First-principles data

Q: What does HSE06 hybrid DFT give for Ni2In (Fd-3m) (on the lattice of Cu2In)?
A: The calculated energy gap is 0.00 eV.

Q: What does DFT (PBEsol) give for MoNi4 (I4/m)?
A: The bulk resistivity at room temperature is 31.9 μΩ·cm.
In the lab, it shows a resistivity of 48 μΩ cm (298 K).

Task: estimate the AM05 result for Au2LiSi (Fm-3m).
Answer: average DOS within approximately ±0.2 eV of the Fermi level 0.255 states/eV per atom, ⟨v_F⟩ 9.982 10⁵ m/s, G_Hill 29.85 GPa, E_VRH 82.22 GPa, c11 126.9 GPa and c12 104.2 GPa

Task: estimate the HSE06 hybrid DFT result for MoMgSrBaO6 (F-43m) (at p = 15 GPa).
Answer: calculated smallest direct gap 3.629 eV

Q: What does DFT-LDA give for ordered Mg0.25Cd0.5Zn0.25Se (P-42m)?
A: The hole effective mass m_h* harmonically averaged over directions is 0.206 m0.

Q: What does r2SCAN meta-GGA give for NiAs-type BeTe (P63/mmc)?
A: The formation energy from the elements is 0.10 eV atom⁻¹.

Task: estimate the MS-B86bl result for PdSrP (P63/mmc).
Answer: cell volume per atom 22.4 A^3/atom

Task: estimate the SevenNet-l3i5 (machine-learned potential) result for GaCuLi2F6 (C2/m).
Answer: wavenumber of the lowest-lying optical phonon at the Brillouin zone centre (negative if imaginary) -45.08 1/cm

Q: What does vdW-DF2 give for antiperovskite SnCa3O (Pm-3m) (-0.75% isotropic strain within the (111) plane)?
A: The strain energy E_s is 1.160 meV atom⁻¹ and the mean biaxial stress (tension positive) is -0.997 GPa.

Q: What does PET-OMat-S (machine-learned potential) give for AuSn2 (Fm-3m)?
A: The formation energy from the elements is -0.14 eV atom⁻¹.
In experiments on AuSn2 (Pbca), the formation enthalpy is -42.5 kJ/mol (by solution calorimetry).

Q: What does r2SCAN meta-GGA give for ordered Cs0.5Rb0.5Te0.5Se0.5 (P3m1)?
A: The hole effective mass m_h* harmonically averaged over directions is 1.858 m0.

Task: estimate the HISS result for LaScPt2Zn (I-4m2).
Answer: cell volume per atom 20.9 A^3/atom

Task: estimate the HSE06 hybrid DFT result for LaAl (I4/mmm).
Answer: average DOS within approximately ±0.2 eV of the Fermi level 0.704 states/eV per atom

Task: estimate the MACE-MPA-0 (machine-learned potential) result for Ga3CuIn2O6 (C2/m) (-1.5% isotropic strain within the (001) plane).
Answer: wavenumber of the lowest-lying optical phonon at the Brillouin zone centre (negative if imaginary) 60.57 1/cm

Task: estimate the PET-OMat-S (machine-learned potential) result for HfSH2 (I4mm).
Answer: cell volume per atom 11.7 A^3/atom

Task: estimate the optB88-vdW result for PdPtY2 (Fm-3m) (remark: doubtful: it includes the strain energy of another functional's geometry).
Answer: formation energy from the elements -1.14 eV atom⁻¹